{"compound": "rhombohedral Sb₄SeTe₅", "space_group": "R-3m, No. 166", "method": "r2SCAN+D3(BJ)", "remark": "doubtful: it includes the strain energy of another functional's geometry", "formation enthalpy [eV per atom]": -0.16}
{"compound": "tetragonal ScPb₂SbO₆", "space_group": "P4/mmm, No. 123", "system": "ε_[110] = -1%, uniaxial", "method": "DFT (PBEsol)", "average lateral strain [%]": 0.248}
{"compound": "tetragonal HfZr₃S₈", "space_group": "P-4m2, No. 115", "method": "SevenNet-l3i5+D3(BJ) (machine-learned potential)", "formation enthalpy [eV per atom]": -1.48}
{"compound": "cubic MnZn₃", "space_group": "Pm-3m, No. 221", "method": "DFT (PBEsol)", "remark": "not the ground state", "atomic volume [Å3/atom]": 13.0, "measured": "volume 14.38 Å³/atom (diffraction)"}
{"compound": "FeSe", "space_group": "P63/mmc", "system": "-1.5% uniaxial strain along [1-100]", "method": "DFT-LDA", "net magnetic moment μ [μB/atom]": 0.76}
{"compound": "trigonal magnesium germanium nitride", "space_group": "P3m1, No. 156", "method": "PBE+D3(BJ)", "softest optical mode frequency at q = 0 (negative if unstable) [cm^-1]": 154.9}
{"compound": "Ba3Zr3In2C2", "space_group": "P-4m2", "method": "rev-vdW-DF2", "electronic density of states near the Fermi level (within about 0.2 eV) [states/eV per atom]": 0.579}
{"compound": "Cd3ZnTe4", "space_group": "Cm", "method": "HSE06@PBE", "computed smallest direct gap [eV]": 1.388}
{"compound": "Sn2SSe3", "space_group": "Pm", "method": "HSE06 hybrid DFT", "computed smallest direct gap [eV]": 1.405}
{"compound": "rhombohedral Hf₄MoN₅", "space_group": "R-3m, No. 166", "method": "DFT (PBE)", "remark": "doubtful: it includes the strain energy of another functional's geometry", "formation enthalpy [eV per atom]": -1.38}
{"compound": "monoclinic NaLiAl₂O₄", "space_group": "Pc, No. 7", "system": "+2% (100) biaxial strain", "method": "MACE-MPA-0 (machine-learned potential)", "strain-induced change in total energy [meV/atom]": 2.962, "average of the two in-plane principal stresses (tension taken as positive) [GPa]": 1.679}
{"compound": "orthorhombic Sc₄InN₅", "space_group": "Immm, No. 71", "system": "ε = +2.4% along [001], all other strain components zero", "method": "PBE0", "computed smallest direct gap [eV]": 2.542}